First-principles data

At the r2SCAN level, CoGa4N5 in P3m1 shows a calculated smallest direct band-gap energy E<sub>g</sub>,dir of 0.51 eV.
According to r²SCANh, NbVO<sub>4</sub> in P2/c has a calculated smallest direct band-gap energy E<sub>g</sub>,dir of 2.21 eV, a volumetric mass density of 5.32 g/cc and an energy above the convex hull of competing phases of -44 meV atom⁻¹.
According to HSE06, ZnIn<sub>2</sub>Ga<sub>2</sub>As<sub>4</sub>Te in R3m has a calculated smallest direct band-gap energy E<sub>g</sub>,dir of 0.50 eV.
At the HSE06 level, Si<sub>3</sub>O<sub>2</sub>F<sub>6</sub> in C2/c shows a calculated smallest direct band-gap energy E<sub>g</sub>,dir of 2.59 eV, a volumetric mass density of 2.02 g/cc and an energy above the convex hull of competing phases of 77 meV atom⁻¹.
According to r²SCAN+rVV10, cubic tin dioxide in Pa-3 has a calculated smallest direct band-gap energy E<sub>g</sub>,dir of 1.74 eV. In the lab, SnO2 (rutile, P42/mnm) shows a band gap of 3.5 eV.
At the HSE06 level, BaW6Br3Cl11 in P1 shows a calculated smallest direct band-gap energy E<sub>g</sub>,dir of 4.19 eV and a calculated E<sub>g</sub> (with SOC) of 3.98 eV.
According to HSE06, CdZnO<sub>2</sub> in Pna2<sub>1</sub> has a calculated smallest direct band-gap energy E<sub>g</sub>,dir of 1.60 eV.
According to r²SCAN+rVV10, InSb2SeS3Cl in P2/m has a calculated smallest direct band-gap energy E<sub>g</sub>,dir of 1.40 eV.
According to HSE06+D3, PdS<sub>2</sub> (palladium disulfide) in R-3m has a calculated smallest direct band-gap energy E<sub>g</sub>,dir of 1.32 eV, a calculated E<sub>g</sub> (with SOC) of 0.54 eV, a volumetric mass density of 5.14 g/cc and an energy above the convex hull of competing phases of 222 meV atom⁻¹. When PdS2 (Pbca) is measured, the band gap is 0.7 eV. When PdS2 (phase not stated) is measured, the density is 4.92 g/cm³ (phase prepared at 63 kbar, 1450 C, pycnometry).
According to HSE06, BPH2 in P3m1 has a calculated smallest direct band-gap energy E<sub>g</sub>,dir of 5.34 eV.
At the HSE06 level, IrPTe in P2<sub>1</sub>3 shows a calculated smallest direct band-gap energy E<sub>g</sub>,dir of 2.24 eV.
At the HSE06 level, ScTi<sub>4</sub>Ni<sub>4</sub>CuGe<sub>5</sub> in Imm2 shows a calculated smallest direct band-gap energy E<sub>g</sub>,dir of 0.46 eV, a volumetric mass density of 6.55 g/cc and an energy above the convex hull of competing phases of 55 meV atom⁻¹.